DFT results

1. AlGeSiO6 (space group P2), -1.6% biaxial strain in the (001) plane: DFT (LDA) cell volume per atom 15.6 A^3/atom
2. NiTa3Si4 (space group Pm), (001) in-plane biaxial strain of -3%: DFT-PBEsol cell volume per atom 14.3 A^3/atom
3. IrRu3 (space group Pmm2): DFT-PBE cell volume per atom 13.9 A^3/atom
4. Sr2CaMoO6 (space group Fm-3m), at 1.5 GPa: DFT-PBE cell volume per atom 14.2 A^3/atom [observed: Sr2CaMoO6 (P21/c) at ambient pressure: volume = 13.79 Å³/atom (diffraction)]